Relaxed structures from a DFT study of Pt on B's site in BN (F-43m)

They can include metastable forms and reference structures, such as a clean host or a free molecule. Learned potentials proposed many of the starting structures, and made any amorphous part.

A periodic cell (B63N64Pt, charge -1, net moment 2 μB), relaxed in DD-RSH-CAM:
128
Lattice="-7.2194 0 7.2194 0 7.2194 7.2194 -7.2194 7.2194 0" pbc="T T T"
N -2.707 2.707 2.709
N -4.512 4.511 2.709
N -6.32 6.319 2.71
N -8.119 8.118 2.71
B -3.61 3.609 3.614
B -5.417 5.416 3.611
B -7.219 7.219 3.607
B -9.021 9.021 3.61
N -4.514 2.706 4.516
N -6.317 4.514 4.513
N -2.706 4.513 4.516
N -8.122 6.316 4.513
N -4.514 6.317 4.512
N -9.924 8.121 4.512
N -6.316 8.122 4.513
N -8.121 9.924 4.512
B -5.42 3.61 5.42
B -7.22 5.414 5.415
B -3.611 5.418 5.42
B -9.024 7.218 5.415
B -5.415 7.22 5.415
B -10.828 9.02 5.419
B -7.218 9.023 5.415
B -9.019 10.828 5.42
N -6.325 2.716 6.321
N -8.124 4.516 6.316
N -4.514 4.513 6.317
N -9.922 6.314 6.316
N -6.318 6.317 6.317
N -2.717 6.324 6.321
N -11.722 8.114 6.321
N -8.121 8.12 6.317
N -4.517 8.124 6.316
N -9.924 9.924 6.316
N -6.314 9.921 6.316
N -8.114 11.721 6.321
B -7.223 3.613 7.224
B -9.025 5.413 7.223
B -5.415 5.415 7.222
B -10.826 7.215 7.224
B -7.219 7.219 7.222
B -3.612 7.223 7.224
B -9.024 9.023 7.222
B -5.414 9.024 7.223
B -12.602 9.056 7.249
B -10.829 10.829 7.224
B -7.215 10.825 7.224
B -9.056 12.6 7.249
N -8.123 2.721 8.121
N -9.924 4.514 8.126
N -6.317 4.516 8.124
N -11.717 6.314 8.122
N -8.12 6.317 8.123
N -4.516 6.316 8.123
N -9.922 8.121 8.123
N -6.318 8.12 8.123
N -2.721 8.123 8.122
N -8.122 9.921 8.123
N -4.514 9.924 8.127
N -11.702 9.955 8.122
N -9.956 11.701 8.123
N -6.315 11.716 8.122
N -13.359 8.3 8.304
N -8.298 13.355 8.305
B -9.021 3.613 9.026
B -10.824 5.416 9.027
B -7.219 5.415 9.029
B -9.023 7.218 9.029
B -5.415 7.219 9.03
B -10.821 9.027 9.03
B -7.219 9.023 9.03
B -3.614 9.021 9.027
B -12.63 10.836 9.03
B -9.027 10.821 9.03
B -5.417 10.824 9.027
B -10.837 12.63 9.03
B -12.605 7.242 9.051
B -14.414 9.053 9.051
B -7.243 12.603 9.051
B -9.053 14.414 9.051
N -8.122 4.515 9.929
N -9.923 6.316 9.93
N -6.316 6.315 9.926
N -8.123 8.122 9.926
N -4.515 8.121 9.929
N -9.928 9.928 9.923
N -6.317 9.923 9.929
N -11.73 11.729 9.923
N -11.705 8.122 9.951
N -13.536 9.953 9.952
N -8.122 11.704 9.952
N -9.954 13.534 9.952
B -9.019 5.419 10.837
B -10.833 7.226 10.827
B -7.219 7.219 10.837
B -12.629 9.028 10.835
B -9.032 9.032 10.82
B -5.419 9.019 10.837
B -14.431 10.824 10.827
B -10.829 10.828 10.828
B -7.227 10.833 10.826
B -12.625 12.625 10.82
B -9.028 12.629 10.835
B -10.825 14.431 10.827
N -8.115 6.323 11.733
N -9.967 8.127 11.692
N -6.324 8.114 11.733
N -11.733 9.925 11.727
N -8.127 9.967 11.691
N -13.53 11.69 11.692
N -9.925 11.731 11.727
N -11.691 13.53 11.692
B -9.072 7.268 12.606
B -10.841 9.036 12.631
B -7.268 9.073 12.605
B -12.622 10.816 12.631
B -9.036 10.84 12.631
B -14.39 12.584 12.606
B -10.817 12.621 12.631
B -12.586 14.39 12.606
N -8.374 8.378 13.344
N -13.284 13.28 13.346
N -9.976 9.975 13.539
N -11.683 11.683 13.538
Pt -7.221 7.22 14.333
B -9.075 9.076 14.416
B -10.829 10.829 14.435
B -12.583 12.581 14.417

A periodic cell (B63N64Pt, charge -2, net moment 1 μB), relaxed in DD-RSH-CAM:
128
Lattice="-7.2194 0 7.2194 0 7.2194 7.2194 -7.2194 7.2194 0" pbc="T T T"
N -2.706 2.706 2.706
N -4.513 4.512 2.706
N -6.317 6.317 2.725
N -8.121 8.12 2.725
B -3.61 3.609 3.611
B -5.418 5.418 3.615
B -7.219 7.219 3.612
B -9.021 9.019 3.614
N -4.514 2.705 4.514
N -6.315 4.512 4.516
N -2.706 4.513 4.514
N -8.123 6.315 4.517
N -4.511 6.316 4.516
N -9.927 8.122 4.516
N -6.315 8.123 4.517
N -8.123 9.926 4.516
B -5.42 3.606 5.424
B -7.22 5.412 5.416
B -3.605 5.42 5.424
B -9.027 7.217 5.416
B -5.411 7.22 5.416
B -10.834 9.017 5.424
B -7.218 9.026 5.416
B -9.019 10.831 5.424
N -6.322 2.714 6.322
N -8.123 4.515 6.316
N -4.512 4.513 6.319
N -9.924 6.315 6.316
N -6.317 6.317 6.318
N -2.711 6.322 6.322
N -11.728 8.115 6.322
N -8.122 8.121 6.318
N -4.514 8.123 6.316
N -9.927 9.925 6.319
N -6.315 9.922 6.316
N -8.117 11.723 6.322
B -7.221 3.606 7.223
B -9.027 5.412 7.22
B -5.412 5.413 7.223
B -10.835 7.217 7.223
B -7.219 7.219 7.221
B -3.603 7.221 7.223
B -9.026 9.025 7.223
B -5.411 9.026 7.22
B -10.829 10.828 7.231
B -7.217 10.832 7.223
B -12.617 9.043 7.262
B -9.041 12.613 7.262
N -8.12 2.72 8.118
N -9.926 4.513 8.121
N -6.316 4.515 8.123
N -11.722 6.319 8.118
N -8.121 6.317 8.12
N -4.514 6.315 8.123
N -9.924 8.122 8.123
N -6.317 8.12 8.12
N -2.716 8.118 8.118
N -8.123 9.922 8.123
N -4.512 9.924 8.121
N -11.702 9.956 8.126
N -9.956 11.701 8.126
N -6.319 11.718 8.118
N -13.35 8.316 8.348
N -8.308 13.34 8.349
B -9.02 3.61 9.018
B -10.831 5.419 9.018
B -7.219 5.412 9.027
B -9.027 7.22 9.027
B -5.412 7.218 9.027
B -10.824 9.027 9.034
B -7.22 9.025 9.027
B -3.608 9.018 9.018
B -12.631 10.834 9.035
B -9.027 10.823 9.035
B -5.419 10.828 9.018
B -10.834 12.63 9.034
B -12.617 7.246 9.051
B -14.414 9.044 9.052
B -7.244 12.612 9.052
B -9.041 14.411 9.051
N -8.123 4.513 9.924
N -9.927 6.316 9.923
N -6.315 6.315 9.921
N -8.123 8.123 9.921
N -4.512 8.122 9.923
N -9.928 9.927 9.925
N -6.315 9.925 9.924
N -11.73 11.73 9.925
N -11.698 8.121 9.96
N -13.538 9.962 9.962
N -8.12 11.695 9.962
N -9.96 13.536 9.96
B -9.019 5.42 10.829
B -10.832 7.229 10.828
B -7.219 7.219 10.831
B -12.628 9.03 10.836
B -9.031 9.032 10.823
B -5.42 9.017 10.829
B -14.429 10.826 10.828
B -10.829 10.828 10.83
B -7.229 10.831 10.828
B -12.626 12.625 10.823
B -9.03 12.627 10.836
B -10.826 14.428 10.828
N -8.119 6.319 11.714
N -9.968 8.123 11.689
N -6.319 8.118 11.714
N -11.731 9.926 11.729
N -8.122 9.969 11.687
N -13.536 11.688 11.687
N -9.927 11.731 11.729
N -11.69 13.534 11.689
B -9.048 7.263 12.602
B -10.834 9.033 12.629
B -7.261 9.051 12.602
B -12.625 10.823 12.628
B -9.033 10.834 12.628
B -14.397 12.605 12.602
B -10.824 12.624 12.629
B -12.61 14.394 12.602
N -8.351 8.36 13.298
N -13.306 13.297 13.298
N -9.967 9.967 13.534
N -11.691 11.69 13.534
Pt -7.219 7.218 14.408
B -9.038 9.041 14.401
B -10.829 10.828 14.425
B -12.62 12.615 14.401

A periodic cell (B63N64Pt, charge -3), relaxed in DD-RSH-CAM:
128
Lattice="-7.2194 0 7.2194 0 7.2194 7.2194 -7.2194 7.2194 0" pbc="T T T"
N -2.706 2.705 2.704
N -4.514 4.513 2.704
N -6.319 6.319 2.721
N -8.119 8.118 2.721
B -3.61 3.609 3.61
B -5.423 5.422 3.609
B -7.219 7.219 3.605
B -9.015 9.015 3.608
N -4.513 2.705 4.512
N -6.317 4.513 4.513
N -2.706 4.513 4.512
N -8.123 6.315 4.515
N -4.514 6.316 4.512
N -9.924 8.121 4.512
N -6.315 8.123 4.516
N -8.122 9.924 4.512
B -5.423 3.608 5.424
B -7.222 5.411 5.412
B -3.608 5.422 5.424
B -9.027 7.217 5.413
B -5.412 7.221 5.413
B -10.83 9.015 5.424
B -7.217 9.027 5.413
B -9.016 10.83 5.424
N -6.319 2.724 6.319
N -8.123 4.516 6.315
N -4.514 4.513 6.316
N -9.922 6.315 6.315
N -6.318 6.317 6.317
N -2.724 6.318 6.319
N -11.715 8.119 6.319
N -8.121 8.12 6.317
N -4.516 8.123 6.315
N -9.925 9.924 6.316
N -6.315 9.922 6.315
N -8.12 11.714 6.319
B -7.219 3.604 7.22
B -9.027 5.411 7.218
B -5.411 5.411 7.223
B -10.834 7.219 7.22
B -7.219 7.219 7.22
B -3.604 7.218 7.22
B -9.027 9.027 7.223
B -5.412 9.026 7.218
B -10.829 10.828 7.232
B -7.22 10.833 7.221
B -12.626 9.032 7.255
B -9.032 12.625 7.255
N -8.118 2.722 8.118
N -9.925 4.513 8.121
N -6.315 4.516 8.123
N -11.716 6.32 8.118
N -8.12 6.317 8.12
N -4.517 6.315 8.123
N -9.922 8.123 8.123
N -6.318 8.12 8.12
N -2.722 8.117 8.118
N -8.123 9.921 8.123
N -4.514 9.924 8.121
N -11.694 9.963 8.121
N -9.964 11.693 8.121
N -6.321 11.716 8.118
N -13.313 8.346 8.352
N -8.345 13.311 8.351
B -9.015 3.608 9.016
B -10.83 5.423 9.016
B -7.217 5.411 9.028
B -9.027 7.221 9.028
B -5.412 7.216 9.028
B -12.626 7.254 9.034
B -14.404 9.031 9.034
B -10.827 9.031 9.033
B -7.222 9.027 9.028
B -3.609 9.015 9.016
B -12.627 10.83 9.033
B -9.031 10.827 9.033
B -5.423 10.829 9.016
B -10.831 12.626 9.033
B -7.254 12.626 9.034
B -9.032 14.403 9.034
N -8.122 4.513 9.923
N -9.925 6.316 9.924
N -6.315 6.315 9.921
N -8.123 8.123 9.921
N -4.513 8.121 9.923
N -9.927 9.927 9.927
N -6.317 9.925 9.924
N -11.731 11.73 9.927
N -11.692 8.122 9.965
N -13.536 9.965 9.965
N -8.122 11.692 9.965
N -9.965 13.535 9.965
B -9.015 5.423 10.83
B -10.829 7.233 10.831
B -7.219 7.219 10.835
B -12.626 9.031 10.832
B -9.031 9.031 10.829
B -5.423 9.015 10.83
B -14.424 10.828 10.83
B -10.829 10.828 10.831
B -7.234 10.829 10.83
B -12.627 12.626 10.829
B -9.031 12.626 10.832
B -10.829 14.424 10.83
N -8.119 6.319 11.713
N -9.965 8.121 11.692
N -6.32 8.118 11.713
N -11.73 9.927 11.73
N -8.121 9.965 11.691
N -13.536 11.692 11.692
N -9.927 11.73 11.73
N -11.693 13.536 11.692
B -9.032 7.253 12.629
B -10.83 9.031 12.628
B -7.253 9.031 12.629
B -12.626 10.827 12.628
B -9.032 10.83 12.628
B -14.405 12.626 12.629
B -10.828 12.625 12.628
B -12.627 14.404 12.629
N -8.356 8.356 13.308
N -13.303 13.3 13.308
N -9.967 9.967 13.535
N -11.691 11.691 13.535
Pt -7.219 7.218 14.418
B -9.031 9.03 14.406
B -10.829 10.829 14.422
B -12.627 12.627 14.407

A periodic cell (B63N64Pt, charge +1), relaxed in DD-RSH-CAM with forces of up to 0.29 eV/Å left:
128
Lattice="-7.2194 0 7.2194 0 7.2194 7.2194 -7.2194 7.2194 0" pbc="T T T"
B -1.908 1.909 0.006
B -3.61 3.609 0.009
B -5.312 5.309 0.006
B -1.838 0.011 1.826
B -3.624 1.81 1.824
B -0.012 1.839 1.827
B -5.409 3.593 1.824
B -1.81 3.625 1.824
B -7.207 5.379 1.827
B -3.595 5.409 1.824
B -5.382 7.207 1.826
N -2.711 2.71 2.718
N -4.509 4.508 2.718
N -6.317 6.316 2.7
N -8.122 8.122 2.7
B -5.414 1.804 3.633
B -1.807 1.807 3.615
B -7.22 3.621 3.603
B -3.61 3.609 3.622
B -9.021 5.417 3.608
B -5.412 5.411 3.615
B -1.805 5.414 3.633
B -10.817 7.218 3.603
B -7.219 7.219 3.608
B -3.621 7.22 3.603
B -5.418 9.021 3.608
B -7.218 10.816 3.603
N -4.514 2.705 4.525
N -6.319 4.516 4.511
N -2.705 4.513 4.525
N -8.12 6.318 4.507
N -4.516 6.318 4.511
N -9.922 8.119 4.511
N -6.318 8.12 4.507
N -8.12 9.921 4.511
B -7.278 1.9 5.386
B -9.043 3.637 5.412
B -5.416 3.619 5.416
B -10.802 5.395 5.413
B -7.22 5.419 5.417
B -3.619 5.416 5.415
B -12.541 7.16 5.387
B -9.019 7.218 5.417
B -5.419 7.22 5.417
B -1.898 7.278 5.387
B -10.82 9.022 5.416
B -7.218 9.018 5.417
B -3.637 9.043 5.413
B -9.022 10.818 5.415
B -5.396 10.801 5.412
B -7.16 12.537 5.386
N -6.331 2.72 6.322
N -8.126 4.52 6.317
N -4.516 4.516 6.317
N -9.919 6.312 6.317
N -6.319 6.319 6.318
N -2.719 6.331 6.322
N -11.719 8.107 6.322
N -8.12 8.119 6.318
N -4.52 8.126 6.317
N -9.923 9.922 6.317
N -6.313 9.918 6.317
N -8.107 11.717 6.322
B -5.377 1.843 7.217
B -7.231 3.628 7.23
B -3.61 3.609 7.211
B -9.022 5.416 7.23
B -5.42 5.42 7.223
B -1.842 5.375 7.217
B -10.812 7.207 7.23
B -7.219 7.219 7.226
B -3.627 7.23 7.23
B -9.019 9.018 7.223
B -5.417 9.021 7.23
B -7.208 10.81 7.23
N -8.136 2.731 8.128
N -9.923 4.516 8.135
N -6.32 4.519 8.126
N -11.709 6.302 8.128
N -8.12 6.318 8.129
N -4.519 6.32 8.126
N -9.92 8.117 8.126
N -6.319 8.119 8.129
N -2.729 8.136 8.128
N -11.716 9.942 8.118
N -8.118 9.919 8.126
N -4.515 9.922 8.135
N -9.942 11.715 8.118
N -6.302 11.707 8.129
N -13.431 8.229 8.225
N -8.227 13.428 8.225
B -5.416 3.618 9.022
B -7.222 5.42 9.035
B -3.619 5.415 9.022
B -9.019 7.216 9.035
B -5.42 7.221 9.035
B -10.82 9.022 9.022
B -7.216 9.018 9.035
B -9.022 10.819 9.022
N -8.122 4.521 9.943
N -9.918 6.317 9.943
N -6.318 6.317 9.939
N -11.724 8.12 9.927
N -8.121 8.12 9.939
N -4.521 8.121 9.943
N -13.538 9.934 9.927
N -9.929 9.929 9.915
N -6.317 9.917 9.943
N -11.729 11.728 9.915
N -8.12 11.723 9.927
N -9.934 13.537 9.927
B -7.219 7.219 10.848
B -9.035 9.036 10.812
B -10.829 10.829 10.82
B -12.623 12.621 10.812
N -9.971 8.139 11.695
N -11.736 9.921 11.716
N -8.139 9.972 11.694
N -13.52 11.684 11.694
N -9.922 11.736 11.716
N -11.686 13.518 11.694
N -8.103 6.335 11.778
N -6.336 8.103 11.778
N -8.408 8.413 13.409
N -13.25 13.245 13.41
N -9.988 9.988 13.536
N -11.67 11.669 13.536
Pt -7.218 7.217 14.189
